Simulation summary

SbAlAs2 in P3m1, No. 156 was studied in HSE03, where its calculated energy band gap equals 0.00 eV.
trigonal Se (-2% strain applied along the [0001] axis) was studied in PBEsol+D3(BJ), where its electron band mass equals 0.11 m₀.
Zr2VCN2 in P-3m1, No. 164 (with the lattice vectors of Ti2VCN2) was studied in DFT (PBE) (remark: doubtful), where its ρ_0 × λ (∥ c) equals 13.92 10⁻¹⁶ Ω m².
Within rev-vdW-DF2, ZrPtSe4 in P2/m, No. 10 (under an applied pressure of 1 GPa) is found to have a DOS near E_F (about ±0.2 eV) of 0.111 states/eV per atom.
Within DFT (r2SCAN), MoRu9 in P-6m2 (-1.5% biaxial strain in the (0001) plane) is found to have a V/N of 13.4 Å³/atom.
Within DFT (PBE), ordered Cd0.5Hg0.5Se in P3m1, No. 156 (+0.75% strain applied along the [1-100] axis) is found to have a length of lattice vector a of 4.433 Å, a lattice constant c of 7.191 Å, a ρ_calc of 6.426 g/cm³, a mean NN distance of 2.699 Å, a shortest Se–neighbor distance in the first coordination shell of 2.692 Å and a longest Se bond length in the first coordination shell of 2.719 Å.
ordered Zr0.5Hf0.5O2 in P-4m2, No. 115 was studied in DFT (PBEsol), where its ρ_calc equals 8.380 g/cm³, its mean NN distance equals 2.067 Å, its length of lattice vector a equals 3.576 Å, its lattice constant c equals 5.172 Å and its average distance from the Hf site to its 4 nearest neighbors equals 2.065 Å.
Within SevenNet-0 (machine-learned potential), ZnSnSb2 in I-42d (+2.4% biaxial strain in the (001) plane) is found to have an E_strain of 3.899 meV per atom and a mean biaxial stress (tension positive) of 0.801 GPa.
Within DFT (PBEsol), Fe4Ni3 in Immm (-1.2% biaxial strain in the (001) plane) is found to have a magnetic moment per atom of 1.70 Bohr magnetons per atom.
Experiment gives NaFeO2 (Pna21) a volume of 13.60 Å³/atom (diffraction). NaFeO2 in C2/m, No. 12 was studied in PET-OMat-S (machine-learned potential), where its V/N equals 11.0 Å³/atom.
When PbSnO3 (Fd-3m) is measured, the band gap is 2.8 eV (powder, UV-vis diffuse reflectance). PbSnO3 in P4mm, No. 99 was studied in hybrid DFT (HSE06), where its calculated lowest direct bandgap equals 3.203 eV.
In the lab, unstrained AgBr (NaCl structure, Fm-3m) shows a density of 6.5 g/cm³. In the lab, unstrained AgBr (fcc, Fm-3m) shows a = 5.77 Å. Within DFT (PBEsol), rocksalt AgBr (under biaxial strain of -0.5% in the (111) plane) is found to have a length of lattice vector a of 5.670 Å, a ρ_calc of 6.842 g/cm³, a mean NN distance of 2.835 Å, a shortest Ag–neighbor distance in the first coordination shell of 2.835 Å, a longest Ag bond length in the first coordination shell of 2.835 Å and a lattice strain perpendicular to the (111) planes of 0.775 %.
In the lab, SiC (P63mc) shows a longitudinal speed of sound of 12.03 km/s (ceramic, pressureless sintered Regular Hexoloy, residual porosity, density 3.152 g/cm3, ultrasonic). In the lab, SiC (phase not stated) shows a Poisson's ratio of 0.14 (ceramic), a transverse speed of sound of 7.2 km/s (ceramic, armour-grade tile, density 3.155 g/cm3, ultrasonic) and a Debye temperature of 1200 K (298 K). Within GFN1-xTB (tight binding), SiC in P-6m2, No. 187 is found to have an elastic constant C44 of 94.70 GPa, a Voigt-Reuss-Hill Poisson ratio ν_VRH of 0.245, a longitudinal wave velocity of the polycrystalline aggregate of 11.23 km/s, a shear sound speed (polycrystalline) of 6.524 km/s and a Debye characteristic temperature from elastic data of 950.3 K.
TiWCN in P3m1 (-3% uniaxial strain along [0001], other dimensions held) was studied in DFT (LDA), where its magnetic moment per atom equals 0.00 Bohr magnetons per atom.
Mo2PtSe2Te4 in P3m1, No. 156 was studied in DFT (PBE) (remark: doubtful: it includes the strain energy of another functional's geometry), where its heat of formation equals -0.14 eV/atom.
Within DFT (PBE), V2IrC2 in Cmcm is found to have a length of lattice vector a of 3.060 Å, a b lattice parameter of 9.677 Å and a lattice constant c of 13.76 Å.
Within PET-OMat-S (machine-learned potential), Ge2Sc2Te5 in Cm, No. 8 is found to have a heat of formation of -0.68 eV/atom.
Within DFT (PBE), a nanosheet of Hf2N2ClBr (remark: doubtful) is found to have an EA of 4.44 eV.
Within PET-MAD-S 1.6 (machine-learned potential), a nanosheet of Mo2ReS3Se3 (both in-plane lattice constants changed by -0.75%) is found to have an E_strain of 1.610 meV per atom and a mean in-plane stress (σ_xx + σ_yy)/2 (negative in compression) of -1.121 N/m.
ordered Mg0.75Cd0.25Te in P-43m, No. 215 was studied in DFT (r2SCAN), where its V/N equals 34.1 Å³/atom.
Within SevenNet-0+D3(BJ) (machine-learned potential), PbSrZr2O6 in Amm2, No. 38 is found to have a heat of formation of -2.91 eV/atom.
Al2AsSb in P3m1 was studied in DFT (PBEsol), where its heat of formation equals -0.23 eV/atom.
ordered Zr0.75Hf0.25O2 in Pmm2, No. 25 was studied in WC, where its electron band mass equals 0.78 m₀.
Within r²SCAN+rVV10, Fe2SeTe in P4mm (-2.4% biaxial strain in the (001) plane) is found to have a DOS near E_F (about ±0.2 eV) of 0.569 states/eV per atom, a mean carrier speed at the Fermi energy of 3.436 10⁵ m/s, a spin polarization around the Fermi energy of 51.47 % and a maximum local spin moment of 2.461 Bohr magnetons.